Computed values

Within MVS, chalcopyrite SnZnAs₂ is found to have a calculated E_g of 1.49 eV. Measurements on it find a band gap of 0.7 eV (polycrystal, thermal gap from Arrhenius slope of high-temperature conductivity).

C8H18As2O4 (C2/m) was studied in rVV10, where its calculated E_g equals 4.06 eV.

Within DFT (PBEsol), Cs3Rb3Bi2 (P3m1) (+1.6% biaxial strain in the (0001) plane) is found to have a calculated E_g of 0.00 eV.

C₁₀H₁₀O₄S₂ (P1̄) (at p = 4 GPa) was studied in HSE06+D3, where its calculated E_g equals 3.63 eV.

Within PBEsol+DMFT, NiB₄ (R3̄m) (under biaxial strain of -1.6% in the (0001) plane) is found to have a calculated E_g of 0.00 eV.

Zn₃Au₅ (P4/mmm) (under biaxial strain of +0.5% in the (001) plane) was studied in r²SCAN+D4, where its calculated E_g equals 0.00 eV.

CuTa₅ (C2/m) was studied in hybrid DFT (HSE06), where its calculated E_g equals 0.00 eV.

EuHCl (P4/nmm) (+0.5% [110] uniaxial strain) was studied in hybrid DFT (HSE06), where its calculated E_g equals 1.97 eV.